Calculated properties

According to v2-sregTM, the (100) facet of TaRuCo2 (I4/mmm) (3.7 Å thick film) has a density of states within about 0.2 eV of the Fermi level of 1.015 states/eV per atom, a spin polarisation near the Fermi level of -33.36 % and a largest spin moment on one atom of 1.227 μB.
According to PBEsol, RbLiCdS2 (C2/m) has a volume of 25.2 Å³/atom.
At the PBEsol level, La4Zn3Ga (R-3m) (remark: without LO-TO splitting) shows a top optical phonon of 129 cm-1.
At the r2SCAN+SOC level, the (001) surface of Hf4TaN4 (I4/m) (4.5 Å film) shows a work function of 2.91 eV.
At the PET-MAD-S 1.6 (machine-learned potential) level, Cs2BaI4 (C2/m) (remark: without LO-TO splitting) shows a top optical phonon of 104 cm-1.
According to r2SCAN+D3(BJ), the (10-10) facet of YSeF (yttrium fluoroselenide) (P6_3/mmc) (10.5 Å thick film) has a surface energy of 1.12 J/m2.
According to r²SCAN, the N_O defect (3-fold site) in LaAlGeO5 (C2/c) (sublattice concentration 1/20) has a lattice constant a of 6.685 Å, a lattice constant b of 8.948 Å, a lattice constant c of 6.951 Å, a mean distance from the doped site to its 2 nearest neighbours of 1.883 Å and a change in volume per atom of 1.072 %.
According to PET-OMat-S (machine-learned potential), In3Ga2As4Sb (Cm) has a shear modulus (Hill average) of 27.79 GPa, a Young's modulus (Hill average) of 70.25 GPa, a Poisson's ratio (Hill average) of 0.264, a Vickers hardness (empirical estimate) of 4.196 GPa, a longitudinal speed of sound in a polycrystal of 4.048 km/s and a transverse speed of sound in a polycrystal of 2.292 km/s.
At the PET-OMat-S (machine-learned potential) level, Y3NpSb4 (Pm-3m) shows a bulk modulus of 56 GPa.
Experiment gives BeCu (Pm-3m) a volume of 9.82 Å³/atom (diffraction). At the PBEsol level, CsCl-type BeCu shows a volume of 9.4 Å³/atom.
According to TM, the (100) surface of SrPt2GaGe (P4/nmm) (8.6 Å film) (remark: doubtful: it includes the strain energy of another functional's geometry) has a surface energy of 1.12 J/m2.
At the PBEsol level, the neutral V_In defect (site 2 of 2) in InAlN2 (Pmn2_1) (32-atom simulation cell) shows a net spin moment of the cell of 3 μB and a largest spin moment on one atom of 0.541 μB.
At the r²SCAN level, Cl substituting for Se in PbSe2 (I4/mcm) (1 in 16) shows a lattice constant a of 6.499 Å, a lattice constant c of 7.784 Å, a mean distance from the doped site to its nearest neighbour of 2.961 Å and a change in volume per atom of 0.369 %.
At the r²SCAN level, a vanadium atom occupying a Hg lattice site in beta-mercury sulfide (sublattice concentration 1/27) (remark: doubtful) shows a substitution energy of -1.55 eV.
According to LDA, the neutral V_Pb defect in a sheet of In2PbF4 (28-atom simulation cell) (remark: doubtful) has a work function of 5.20 eV.
At the r²SCAN level, the (10-11) facet of alpha2-trititanium aluminide (13.5 Å thick film) shows a mean distance to the nearest neighbour of 2.766 Å, a distance between the film's outermost nuclei of 12.84 Å and a shortest distance between two atoms of 2.699 Å.
At the rev-vdW-DF2 level, a sheet of Bi2S2Te (R3m) (1 layer) (remark: doubtful) shows an ionization energy of 6.51 eV.
According to r²SCAN, Zr substituting for Ta in TiTaGe (I4/mmm) (1 in 10) has a substitution energy of 0.26 eV.
At the r²SCAN level, Cu substituting for Co in Heusler NbCo2Al (Fm-3m) (6.25% Cu) shows a density of states within about 0.4 eV of the Fermi level of 0.272 states/eV per atom, a spin polarisation near the Fermi level of 33.52 %, a net spin moment of the cell of 16.43 μB and a largest spin moment on one atom of 1.296 μB.
At the r²SCAN level, the (11-20) surface of Pb3SnS3Se (R3m) (4.2 Å film) shows a surface energy of 0.17 J/m2.
According to HSE03, a (001)-oriented film of Ba3Au2Ge4 (thickness t ≈ 9 Å (ordered-cell indices), La substitution at the outermost Ba sites) has a calculated band gap of 0.00 eV.
At the TASK level, Al substituting for V in Sr3V2O8 (R-3m) (12.5% Al) (remark: doubtful: the cell's symmetry or starting geometry may have kept it from a lower structure) shows a largest spin moment on one atom of 0.440 μB.
When InP (P63mc) is measured, the band gap is 1.42 eV (nanostructure, 300 K, photoluminescence). At the HSE06 level, the Sb_P defect in wurtzite indium phosphide (P6_3mc) (with 5.56% antimony) shows a calculated widest gap near the Fermi level of 1.270 eV and a calculated gap between filled and empty levels of 1.270 eV.
At the HSE06 level, the (110) surface of CdSe (P42/mnm) (7.9 Å film) shows a mean distance to the nearest neighbour of 2.595 Å, a distance between the film's outermost nuclei of 5.613 Å and a shortest distance between two atoms of 2.576 Å.
At the LDA+SOC level, the (010) facet of PtSeTe (P2_1/m) (9.8 Å thick film) shows a density of states within about 0.2 eV of the Fermi level of 0.407 states/eV per atom.
According to PET-OMAD-S (machine-learned potential), Sr2AlGeBi (P2_1/m) has a bulk modulus of 30 GPa.
At the PBEsol level, the (11-20) surface of CoPt2Ni (R-3m) (5.3 Å film) shows a work function of 5.05 eV.
According to PBEsol, the (001) facet of TiPdSi (Pnma) (14.7 Å thick film) has a work function of 4.01 eV.
According to EV93, the neutral V_O defect (5-fold site) in NaSr2Ta3O9 (P-3m1) (30-atom simulation cell) has a density of states within about 0.4 eV of the Fermi level of 0.274 states/eV per atom.
Measurements on Sn3O4 (P21/c) find a band gap of 2.61 eV (nanostructure, diffuse reflectance). At the mTASK level, Cd substituting for Sn (6-fold site) in Sn3O4 (P21/c) (1 in 12) shows a calculated widest gap near the Fermi level of 2.126 eV and a calculated gap between filled and empty levels of 0.000 eV.
At the r2SCAN+D3(BJ) level, the I_S defect (site 4 of 4) in V2TaMoS8 (P-6m2) (sublattice concentration 1/24) shows a density of states within about 0.4 eV of the Fermi level of 0.308 states/eV per atom, a spin polarisation near the Fermi level of -34.23 %, a net spin moment of the cell of 6.54 μB and a largest spin moment on one atom of 0.986 μB.
At the SG4 level, Sc4PtCu2Al (R-3m) shows a density of states within about 0.2 eV of the Fermi level of 0.746 states/eV per atom.